Task: estimate the SCAN result for magnesium silicon nitride in #156.
Answer: calculated band gap 2.01 eV
In the lab, MgSiN2 (wurtzite-type superstructure, orthorhombic, Pna21) shows a band gap of 5.6 eV (powder, X-ray absorption and emission spectroscopy).

Q: What does DFT (r2SCAN) give for the Pb2SSe (11-20) surface in #166 (8.5 Å film)?
A: The calculated band gap is 1.46 eV.
As measured, bulk PbS0.5Se0.5 (alloy, Fm-3m) has a band gap of 0.33 eV (300 K).

Task: estimate the DFT-PBEsol result for Ga7P4Sb3 in R3 (remark: doubtful: it includes the strain energy of another functional's geometry).
Answer: energy of formation -0.23 eV/atom

Q: What does MS2 give for a sheet of NiClI in #160 (2 layers) (remark: doubtful)?
A: The ionization energy is 4.27 eV.